First-principles data

HISS gives Ga3PAs2 (#12) (C2/m order with 56% unlike pairs) a calculated band gap Eg of 0.00 eV.
r2SCAN gives ReAg2F6 (#164) an electron effective mass m* of 0.50 m₀.
HSE06 predicts that Rh7Ti (#225) (-2% biaxial strain in the (110) plane) has a volume of 13.3 Å^3/atom.
HSE06+BSE predicts that Si2H2Cl4 (#14) (at 1 GPa) has a ground-state direct-exciton binding energy of 1.660 eV and an index of refraction n at a wavelength of 589 nm accounting for electron-hole attraction of 1.838.
HSE12 predicts that ScSbS (#129) (+4.5% uniaxial strain along [001], other dimensions held) has a D(E) averaged from about 0.2 eV below to about 0.2 eV above EF of 0.066 states/eV per atom.
SCAN predicts that FeB-type TiSi (Pnma) (+2.4% shear strain between [001] and [100]) has a D(E) averaged from about 0.2 eV below to about 0.2 eV above EF of 0.281 states/eV per atom.
r2SCAN+rVV10 predicts that Sn2MoS4Se2 (#12) (-2% biaxial strain in the (001) plane) has a D(E) averaged from about 0.2 eV below to about 0.2 eV above EF of 0.187 states/eV per atom, a spin polarization near the Fermi level of 53.04 %, a largest atomic spin magnetic moment of 1.634 μ_B, a total energy per atom referenced to zero strain of 9.164 meV/atom and a mean in-plane stress (negative in compression) of -3.156 GPa.
HSE03 predicts that 9R perovskite barium metasilicate (-0.75% biaxial strain in the (0001) plane) has a calculated band gap Eg of 5.33 eV.
r2SCAN gives FeSc3O6 (#36) (spins ferromagnetic) a lattice constant a of 8.302 Å, a cell parameter along the b axis of 10.42 Å, a unit-cell parameter c of 5.158 Å, a density ρ of 4.269 g/cm3 and an average nearest-neighbor distance of 1.974 Å.
PBEsol predicts that BiMg2KNaSb (#39) has an electron effective mass m* of 0.08 m₀.
PET-OMat-S (machine-learned potential) gives Al4SnRhSc (#123) a single-crystal elastic constant C44 of 34.61 GPa, a VRH Poisson's ratio of 0.295, a longitudinal sound velocity vl (polycrystalline) of 5.593 km/s, a transverse acoustic velocity vT in polycrystalline form of 3.014 km/s and a θD from elastic constants of 380.7 K.
PET-OMat-S (machine-learned potential) predicts that tetragonal InTe (I4/mcm) (-1.6% biaxial strain in the (100) plane) has a total energy per atom referenced to zero strain of 2.020 meV/atom and a mean in-plane stress (negative in compression) of -0.644 GPa.
r2SCAN+D3(BJ)-ATM predicts that Sn2Cu3Pd4 (#12) (+1% biaxial strain in the (100) plane) has a volume of 15.0 Å^3/atom.
r2SCAN gives AlZnTi (#194) (-2% uniaxial strain along [1-100]) a calculated band gap Eg of 0.00 eV.
MACE-MPA-0 (machine-learned potential) predicts that monoclinic barium bismuthate (#12) (+1.5% uniaxial strain along [001]) has a total energy per atom referenced to zero strain of 1.584 meV/atom and a σ_uniaxial (tensile > 0) of 1.980 GPa.
LDA gives CuIr3Zr2Si4 (#115) a D(E) averaged from about 0.2 eV below to about 0.2 eV above EF of 0.429 states/eV per atom.
r2SCAN gives GeZnSi2O6 (P3m1) a volume of 10.2 Å^3/atom.
PBEsol predicts that strontium nitride chloride (#227) has a calculated band gap Eg of 1.27 eV.
r2SCAN predicts that Ir2VTa (#123) (P4/mmm order with 100% unlike pairs) has a D(E) averaged from about 0.4 eV below to about 0.4 eV above EF of 0.923 states/eV per atom.
PBEsol predicts that Na2AgAsSeS3 (Cm) has a volume of 23.1 Å^3/atom.
In the lab, LaCoO3 (Pm-3m) shows a volume of 11.15 Å³/atom (diffraction). SOGGA gives LaCoO3 (Imma) a volume of 10.8 Å^3/atom.
PBEsol gives Li7Rh (#225) a VRH Poisson's ratio of 0.330, a longitudinal sound velocity vl (polycrystalline) of 4.598 km/s, a transverse acoustic velocity vT in polycrystalline form of 2.316 km/s and a θD from elastic constants of 312.3 K.
MACE-MPA-0 (machine-learned potential) gives Ti2SiMoC4 (#156) (-2% biaxial strain in the (0001) plane) a total energy per atom referenced to zero strain of 9.551 meV/atom and a mean in-plane stress (negative in compression) of -6.351 GPa.
PBEsol gives Ru3RhNiAl5 (P4mm) (remark: doubtful) a D(E) averaged from about 0.2 eV below to about 0.2 eV above EF of 0.506 states/eV per atom.
PBEsol gives TiCdSeO6 (#163) a single-crystal elastic constant C13 of 73.34 GPa, a single-crystal elastic constant C33 of 143.2 GPa, a single-crystal elastic constant C44 of 38.33 GPa, a VRH Poisson's ratio of 0.329, a longitudinal sound velocity vl (polycrystalline) of 6.078 km/s and a transverse acoustic velocity vT in polycrystalline form of 3.066 km/s.
HSE06 predicts that Li2GeTe3 (P1) (remark: doubtful: it includes the strain energy of another functional's geometry) has an E_form of -0.55 eV per atom.
PBEsol gives MoBaSe3 (#194) (at 4 GPa) a D(E) averaged from about 0.2 eV below to about 0.2 eV above EF of 0.453 states/eV per atom, a spin polarization near the Fermi level of 54.65 % and a largest atomic spin magnetic moment of 1.016 μ_B.
HSE06 gives InRbI4O12 (#5) (+0.5% biaxial strain in the (001) plane) a calculated band gap Eg of 4.54 eV.
r2SCAN+D4 gives C6H6S6 (#14) (+1.6% uniaxial strain along [010]) a hole effective mass mh* harmonically averaged over directions of 3.572 m₀.
PBEsol predicts that Mo2VSi2 (P4/mbm) (-1.2% biaxial strain in the (001) plane) has a D(E) averaged from about 0.2 eV below to about 0.2 eV above EF of 0.840 states/eV per atom, a total energy per atom referenced to zero strain of 3.983 meV/atom and a mean in-plane stress (negative in compression) of -3.638 GPa.
PET-MAD-S 1.6 (machine-learned potential) predicts that Hf4C2AsSe (#187) has a volume of 15.7 Å^3/atom.
LDA predicts that C14H8Fe2N6O4S4 (#2) (at 2 GPa) (remark: doubtful) has a hole effective mass mh* harmonically averaged over directions of 3.944 m₀.